First-principles data

compound & symmetry & case & theory & remark & result & experiment \\
\hline
anti-NiAs-type NbN & - & - & DFT-PBEsol & doubtful: it includes the strain energy of another functional's geometry & energy difference ΔE vs. the rock salt (B1) structure -153.6 meV atom⁻¹ & - \\
Zr3Ti3In2C2 & P-4m2 & +0.75% biaxial strain in the (001) plane & DFT-PBEsol & - & volume 17.0 Å³ per atom & - \\
SnPd4Te5Se5 & P3m1, no. 156 & -1.5% uniaxial strain along [1-100] & rev-vdW-DF2 & - & volume 23.2 Å³ per atom & - \\
Sc4SeTe5 & Cm, no. 8 & - & rVV10 & - & electron band mass 0.66 m0 & - \\
SiC & P-6m2, no. 187 & - & GFN1-xTB (tight binding) & - & DOS within ~0.2 eV of EF 0.404 states/eV per atom; Fermi velocity averaged over the Fermi surface 5.702 10⁵ m/s; ΔE relative to P3m1 1355 meV atom⁻¹ & - \\
Hf2ZrVO8 & Cmmm & -1.2% biaxial strain in the (001) plane & DFT-PBEsol & - & DOS within ~0.4 eV of EF 0.306 states/eV per atom; degree of spin polarisation around EF 97.97 %; largest atomic spin magnetic moment 0.975 Bohr magnetons; ΔE vs. the undeformed cell 4.012 meV atom⁻¹; average in-plane stress (σxx + σyy)/2 (tensile > 0) -4.406 GPa & - \\
ScIn3N4 & Pm-3m & -1.2% uniaxial strain along [111] & PBE0 & - & calculated smallest valence-to-conduction band gap at the same k-point 2.251 eV & - \\
Ta2NbN3 & P-3m1, no. 164 & - & DFT-PBE & doubtful: it includes the strain energy of another functional's geometry & total energy with respect to the P63/mmc-ordered phase 0.045 meV atom⁻¹ & - \\
Mo2S3Se & P3m1, no. 156 & +2.4% uniaxial strain along [1-100] & GW (G0W0@PBE) & - & calculated bandgap 1.06 eV & Mo2S3Se (alloy, P63/mmc): optical gap = 1.79 eV (1 layer, photoluminescence) \\
TaNbCN & P4/mmm, no. 123 & - & DFT-PBE & - & DOS within ~0.2 eV of EF 0.406 states/eV per atom; Fermi velocity averaged over the Fermi surface 8.540 10⁵ m/s & - \\
O3-NaCrO2 & - & - & MACE-MPA-0 (machine-learned potential) & not the ground state & lowest q = 0 optical phonon frequency ν_opt (minus sign if imaginary) 172.3 1/cm & - \\
LaLuAl2O6 & Pmma, no. 51 & Pmma order with 67% unlike pairs & PBE+D3(BJ) & - & electron band mass 0.83 m0 & - \\
InTe2 & P-3m1, no. 164 & - & DFT-PBEsol & - & calculated bandgap 0.00 eV & - \\
MgZnO2 & P3m1, no. 156 & - & MACE-MPA-0 (machine-learned potential) & - & volume 12.3 Å³ per atom & - \\
MgHgPBr & R3m, no. 160 & - & PET-OMat-S (machine-learned potential) & - & volume 29.7 Å³ per atom & - \\
Ga5N2As3 & Imm2, no. 44 & at 3 GPa & DFT-PBEsol & - & volume 16.9 Å³ per atom & - \\
low quartz (SiO2) & - & - & rigid-ion Morse (force field) & - & Voigt–Reuss–Hill shear modulus 40.73 GPa; polycrystalline Young's modulus (Hill) 90.07 GPa; C11 86.59 GPa; C12 8.89 GPa; C13 11.80 GPa; C33 106.4 GPa & shear modulus = 44.3 GPa (295 K, Voigt-Reuss-Hill average of measured elastic constants), Young's modulus = 76 GPa (quartz, single crystal, whisker, along whisker axis), C11 = 86.05 GPa (α-quartz, single crystal, 298 K, constant electric field), C12 = 7 GPa (α quartz, single crystal), C13 = 11.91 GPa (alpha quartz, single crystal), C33 = 105.75 GPa (quartz, trigonal, single crystal, 298 K) \\
IrWO5 & Amm2, no. 38 & +1% uniaxial strain along [010] & DFT-r2SCAN & - & distance from O to its farthest first-shell neighbor 2.073 Å; mean transverse strain ε_trans -0.157 % & - \\
InGaTe2 & R3m, no. 160 & - & r²SCAN+D3(BJ) & doubtful: it includes the strain energy of another functional's geometry & formation enthalpy -0.41 eV/atom & - \\
Mo6PtAl & Pm-3, no. 200 & - & LAK & - & calculated bandgap 0.00 eV & - \\
VReS4 & - & 2D sheet & DFT-PBE & - & electron affinity (EA) 4.49 eV & - \\
SnBiSbTe4 & - & 2D sheet, +3% biaxial strain in its plane & PW91 & - & electron affinity (EA) 4.85 eV & - \\
ZnHgSTe & P3m1, no. 156 & - & PET-OMat-S (machine-learned potential) & - & C44 13.55 GPa; polycrystalline Poisson's ratio ν (Hill average) 0.331; polycrystalline longitudinal sound velocity 3.286 km s⁻¹; shear sound speed (polycrystalline) 1.651 km s⁻¹; Debye temperature from elastic constants 181.1 K & - \\
orthorhombic LaInO3 & - & - & optB88-vdW & doubtful: it includes the strain energy of another functional's geometry & formation enthalpy -2.79 eV/atom & - \\
rock-salt LuBi & Fm-3m & - & DFT-r2SCAN & - & DOS within ~0.2 eV of EF 0.113 states/eV per atom & - \\
simple cubic BaBiO3 & - & - & DFT-PBEsol & - & DOS within ~0.2 eV of EF 0.161 states/eV per atom & - \\
Co3Ta2Si4 & P-3m1, no. 164 & - & MACE-MPA-0 (machine-learned potential) & - & Voigt–Reuss–Hill shear modulus 61.53 GPa; polycrystalline Young's modulus (Hill) 165.7 GPa; C11 241.2 GPa; C12 134.9 GPa; C13 145.6 GPa; C33 301.0 GPa & - \\
CoNi3Si4 & R3, no. 146 & - & DFT-r2SCAN & - & DOS within ~0.2 eV of EF 0.257 states/eV per atom & - \\
GaLuO3 & R3c, no. 161 & - & AM05 & doubtful & mh* (harmonic average over directions) 4.934 m0 & - \\
Cr2TeO6 & P42/mnm, no. 136 & +1.5% biaxial strain in the (001) plane & DFT-r2SCAN & not the ground state & magnetic moment 0.67 μ_B/atom & - \\
ZrS2 & Fm-3m & - & SevenNet-l3i5 (machine-learned potential) & - & formation enthalpy -1.29 eV/atom & ZrS2 (P-3m1): formation enthalpy = -135.3 kcal/mol, or -1.956 eV/atom (298 K) \\
HfTiGe2 & P21/m, no. 11 & - & DFT-PBEsol & doubtful & DOS within ~0.2 eV of EF 0.264 states/eV per atom & - \\